Calculated properties

zinc-blende ZnTe, biaxial ε$_∥$ = -1.5%, (001) plane; DFT (PBE) (remark: without LO-TO splitting); ω$_{max}$(Γ) 177 1/cm; vs expt.: unstrained ZnTe (F-43m): highest zone-centre phonon 176.8 cm⁻¹ (inelastic neutron scattering at room temperature)
nitratine (NaNO3) (space group R-3c), -1% biaxial strain in the (0001) plane; DFT (PBE) (remark: without LO-TO splitting); ω$_{max}$(Γ) 1370 1/cm; vs expt.: NaNO3 (R-3c): highest zone-centre phonon 1384 cm⁻¹ (powder, film, micro-Raman)
InNbS$_4$ (space group I$\bar{4}$, No. 82); MACE-MPA-0 (machine-learned potential) (remark: without LO-TO splitting); ω$_{max}$(Γ) 400 1/cm
Zn$_3$In$_2$Te$_6$ (space group P3m1, No. 156); PBEsol+D4 (remark: without LO-TO splitting); ω$_{max}$(Γ) 211 1/cm
MoSSe (space group P-6m2), -1% uniaxial strain along [0001]; PBE+D3(BJ) (remark: without LO-TO splitting); ω$_{max}$(Γ) 456 1/cm; vs expt.: MoSSe (P3m1): highest zone-centre phonon 442 cm⁻¹ (film, 1 layer, 10 K, Raman)
AgIn2Ge2 (space group I41/amd); PET-OMAD-S (machine-learned potential) (remark: without LO-TO splitting); ω$_{max}$(Γ) 161 1/cm
B2 LiAg, -1% uniaxial strain parallel to [110]; PET-OMat-S (machine-learned potential) (remark: without LO-TO splitting); ω$_{max}$(Γ) 310 1/cm
Li$_5$Cl$_4$Br (space group I4/mmm, No. 139), at p = 16 GPa; DFT (PBEsol) (remark: without LO-TO splitting); ω$_{max}$(Γ) 483 1/cm; vs expt.: LiBr0.2Cl0.8 (alloy, Fm-3m): highest zone-centre phonon 189 cm⁻¹ (film, 295 K, far-infrared transmission minimum)
Co$_3$Au$_3$Al$_2$ (space group Fmmm, No. 69); EAM (force field) (remark: without LO-TO splitting); ω$_{max}$(Γ) 298 1/cm
Mo$_3$Ru$_3$Al$_5$ (space group Cm, No. 8); PET-OMat-S (machine-learned potential) (remark: without LO-TO splitting); ω$_{max}$(Γ) 364 1/cm
WMoO$_6$ (space group P4mm, No. 99); DFT (PBE) (remark: without LO-TO splitting); ω$_{max}$(Γ) 985 1/cm
LaAgO$_2$ (space group P6$_3$/mmc, No. 194), at p = 20 GPa; DFT (PBE) (remark: without LO-TO splitting); ω$_{max}$(Γ) 723 1/cm
zinc-blende GaP (space group F-43m); PBE+D3(BJ) (remark: without LO-TO splitting); ω$_{max}$(Γ) 360 1/cm; vs expt.: highest zone-centre phonon 364.2 cm⁻¹ (far-infrared ellipsometry)
CuSe (space group P4/nmm), +2.4% biaxial strain in the (001) plane; PBE+D3(BJ) (remark: without LO-TO splitting); ω$_{max}$(Γ) 235 1/cm; vs expt.: unstrained CuSe (hexagonal CuSe, P63/mmc): highest zone-centre phonon 262 cm⁻¹ (powder, micro-Raman spectroscopy)
Zr$_2$CuSe$_4$ (space group Fd$\bar{3}$m, No. 227); PET-OMAD-S (machine-learned potential) (remark: without LO-TO splitting); ω$_{max}$(Γ) 256 1/cm
RbYCr2O6 (space group P4/mmm); PET-OMat-S (machine-learned potential) (remark: without LO-TO splitting); ω$_{max}$(Γ) 606 1/cm
PbSnTe$_2$ (space group P4/mmm, No. 123), -0.75% uniaxial strain parallel to [100]; DFT (PBEsol) (remark: without LO-TO splitting); ω$_{max}$(Γ) 87 1/cm; vs expt.: unstrained Pb0.5Sn0.5Te (alloy, cubic rocksalt, Fm-3m): highest zone-centre phonon 41.13 cm⁻¹ (300 K, inelastic neutron scattering)
SnSi7 (space group R3), at 4.5 GPa; PET-OMat-S (machine-learned potential) (remark: without LO-TO splitting); ω$_{max}$(Γ) 492 1/cm
MoTe$_2$ (molybdenum(IV) telluride), two-dimensional (2D) nanosheet, in-plane ε$_{xx}$ = ε$_{yy}$ = -1.2%; PET-OMat-S (machine-learned potential) (remark: without LO-TO splitting); ω$_{max}$(Γ) 292 1/cm
W$_2$MoN$_3$ (space group P$\bar{6}$m2, No. 187), biaxial ε$_∥$ = +1%, (0001) plane; PET-MAD-S 1.6 (machine-learned potential) (remark: without LO-TO splitting); ω$_{max}$(Γ) 493 1/cm
rock-salt PbSe (space group Fm-3m), +2% biaxial strain in the (111) plane, other dimensions held; PET-OMAD-S (machine-learned potential) (remark: without LO-TO splitting); ω$_{max}$(Γ) 34 1/cm; vs expt.: unstrained PbSe (Fm-3m): zone-centre TO phonon 44 cm⁻¹ (300 K)
InAs (indium(III) arsenide) (space group Pa$\bar{3}$, No. 205); CHGNet 0.3.0 (machine-learned potential) (remark: without LO-TO splitting); ω$_{max}$(Γ) 156 1/cm; vs expt.: InAs (F-43m): highest zone-centre phonon 214.8 cm⁻¹
SnO$_2$ (stannic oxide) (space group P4$_2$/mnm, No. 136), constrained to the TiO$_2$ lattice; DFT (PBEsol) (remark: without LO-TO splitting); ω$_{max}$(Γ) 946 1/cm; vs expt.: unstrained SnO2 (rutile, P42/mnm): highest zone-centre phonon 776 cm⁻¹ (single crystal, B2g, Raman)
YGaN$_2$ (space group P3m1, No. 156); MACE-MPA-0 (machine-learned potential) (remark: without LO-TO splitting); ω$_{max}$(Γ) 520 1/cm
Ti$_2$CoNi$_3$Si$_6$ (space group Amm2, No. 38); MACE-MPA-0 (machine-learned potential) (remark: doubtful: it relaxed to a cell whose proportions differ from the given one's by over 8%; without LO-TO splitting); ω$_{max}$(Γ) 367 1/cm
GeSSe (space group P2/m, No. 10); optB88-vdW (remark: without LO-TO splitting); ω$_{max}$(Γ) 324 1/cm
BeCo (space group Pm$\bar{3}$m, No. 221); MACE-MPA-0 (machine-learned potential) (remark: without LO-TO splitting); ω$_{max}$(Γ) 447 1/cm
InAl5P6 (space group Pmm2); DFT (PBEsol) (remark: without LO-TO splitting); ω$_{max}$(Γ) 452 1/cm
Pb$_2$InTaO$_6$ (lead indium tantalate) (space group I4/m, No. 87); MACE-MPA-0 (machine-learned potential) (remark: without LO-TO splitting); ω$_{max}$(Γ) 750 1/cm
L10 NiZn (space group P4/mmm), -2.4% biaxial strain in the (001) plane; DFT (PBE) (remark: without LO-TO splitting); ω$_{max}$(Γ) 254 1/cm
Sn$_2$GeSi$_3$N$_8$ (space group Pm, No. 6); SevenNet-0 (machine-learned potential) (remark: without LO-TO splitting); ω$_{max}$(Γ) 947 1/cm
Pd$_3$Au (space group Pm$\bar{3}$m, No. 221), constrained to the Ag$_3$Au lattice; DFT (PBEsol) (remark: without LO-TO splitting); ω$_{max}$(Γ) 168 1/cm